hexagonal LiO (P-6m2, hexagonal) | DFT-r2SCAN | volume per atom 8.1 Å³/atom [lab value: LiO (P63/mmc): volume = 8.47 Å³/atom (diffraction)]
B6Ge (R-3m) | DFT-PBEsol | volume per atom 9.4 Å³/atom
orthorhombic Ca₂FeO₃ (Immm, orthorhombic) | r2SCAN+SOC (remark: doubtful) | maximum site-projected spin moment 2.899 μB
tetragonal Cu₂IrZn (P4/mmm, tetragonal) | DFT-PBEsol | DOS within ~0.2 eV of EF 0.479 states/eV per atom | mean Fermi speed 5.173 10⁵ m/s | G_Hill 75.16 GPa | Young's modulus E in the Hill approximation 200.8 GPa | stiffness matrix element C11 254.2 GPa | stiffness matrix element C12 190.9 GPa
monoclinic IrIn₂ (C2/m, monoclinic), (001) in-plane biaxial strain of +3% | DFT-r2SCAN | DOS within ~0.2 eV of EF 0.458 states/eV per atom | half-trace of the in-plane stress tensor (compression negative) 2.547 GPa
tetragonal AlIrZn₂ (I-4m2, tetragonal) | DFT-r2SCAN | theoretical density 10.58 g/cc | average nearest-neighbor distance 2.666 Å | cell length a 3.770 Å | lattice parameter c 7.727 Å | average Al-site bond length (12 nearest neighbors) 2.688 Å
MgZnSe2 (R3m), at 6 GPa | DD-r2SCANH | calculated minimum direct energy gap 3.658 eV
tetragonal MgGa₂SiAs₄ (I-42m, tetragonal) | DFT-r2SCAN | cell length a 5.769 Å | lattice parameter c 11.11 Å | theoretical density 4.414 g/cc | average nearest-neighbor distance 2.415 Å
In5GaS8 (I-4), at 4 GPa | DFT (LDA) | DOS within ~0.4 eV of EF 0.227 states/eV per atom
In2Al4N5As (Cm) | DFT-HSE06 | formation energy from the elements -0.69 eV atom⁻¹
D019 Ti3In (P63/mmc) | MS-PBEl | DOS within ~0.4 eV of EF 1.187 states/eV per atom
monoclinic Fe₅Ga (C2/m, monoclinic), under uniaxial strain of +2.4% in the [010] direction, other dimensions fixed | PET-OMat-S (machine-learned potential) | strain-induced change in total energy 5.489 meV per atom | uniaxial stress (tension positive) 5.996 GPa
monoclinic AgAl₂S₃I (Cm, monoclinic) | DFT-r2SCAN | volume per atom 24.6 Å³/atom
monoclinic MgNb₂O₂F₈ (C2/m, monoclinic) | SevenNet-l3i5+D3(BJ) (machine-learned potential) | G_Hill 10.73 GPa | Young's modulus E in the Hill approximation 27.76 GPa | maximum zone-centre vibrational frequency of the computational cell 1053 1/cm | polycrystalline Poisson's ratio ν (Hill average) 0.294
orthorhombic Sc₄OSe₃ (Cmmm, orthorhombic), in the unit cell of Sc₄CSe₃ | DFT-r2SCAN | average nearest-neighbor distance 2.475 Å | average O-site bond length (6 nearest neighbors) 2.357 Å
cinnabar HgTe, (11-20) in-plane biaxial strain of +2% | DFT-PBEsol | strain-induced change in total energy 4.220 meV per atom | half-trace of the in-plane stress tensor (compression negative) 1.102 GPa
monoclinic Zr₂PbGeS₆Se₂ (Cm, monoclinic), +1% equibiaxial strain in (100), other strain components zero | PET-MAD-S 1.6+D3(BJ) (machine-learned potential) | strain-induced change in total energy 1.310 meV per atom | half-trace of the in-plane stress tensor (compression negative) 0.856 GPa
rhombohedral Cu₂AlGa₃O₈ (R-3m, rhombohedral) | v2-sregTM | DOS within ~0.4 eV of EF 0.406 states/eV per atom | spin polarisation in the vicinity of the Fermi level -87.81 % | maximum site-projected spin moment 0.655 μB
cubic TaCr₂Mn (F-43m, cubic) | DFT-r2SCAN | lowest Γ-point phonon frequency excluding acoustic modes (imaginary reported as negative) 228.5 1/cm
tetragonal Pd₂Cu₂Zn (I4/mmm, tetragonal), in the unit cell of Pd₂Au₂Zn | DFT-PBEsol (remark: without LO-TO splitting) | highest optical phonon frequency at Γ 153 1/cm
KHS (P1) | PET-MAD-S 1.6+D3(BJ) (machine-learned potential) | volume per atom 20.6 Å³/atom
Pb2CdSnSe4 (R3m) | PET-OMat-S (machine-learned potential) | formation energy from the elements -0.51 eV atom⁻¹
tetragonal MnAl (P4/mmm, tetragonal) | DFT-PBEsol | volume per atom 12.4 Å³/atom
BiInSe2 (R-3m) | DFT-r2SCAN | volume per atom 28.7 Å³/atom
orthorhombic GdBr₂I (Cmcm, orthorhombic) | DFT-HSE06 | maximum site-projected spin moment 6.876 μB
ThCr2Si2-type SrCo2Si2 (I4/mmm), +0.5% biaxial strain in the (001) plane | DFT-PBEsol | DOS within ~0.2 eV of EF 0.483 states/eV per atom | strain-induced change in total energy 0.596 meV per atom | half-trace of the in-plane stress tensor (compression negative) 1.025 GPa
orthorhombic TiVMoCo (Imm2, orthorhombic) | r2SCAN+rVV10 | volume per atom 13.4 Å³/atom
BaCa3Pd (Pm-3m) | mBEEF | volume per atom 40.3 Å³/atom
tetragonal Mg₂AgGaTe₄ (I-42m, tetragonal), under uniaxial strain of +4.5% in the [001] direction, other dimensions fixed | PET-OMAD-S (machine-learned potential) (remark: without LO-TO splitting) | highest optical phonon frequency at Γ 245 1/cm
orthorhombic Ag₃Y₆Al₂In (Immm, orthorhombic) | DFT-PBEsol (remark: without LO-TO splitting) | highest optical phonon frequency at Γ 241 1/cm
orthorhombic CuAlSiO₄ (Imma, orthorhombic) | DFT-r2SCAN | me* 0.39 m₀
In3Al2N5 (Imm2) | PET-MAD-S 1.6 (machine-learned potential) | volume per atom 13.3 Å³/atom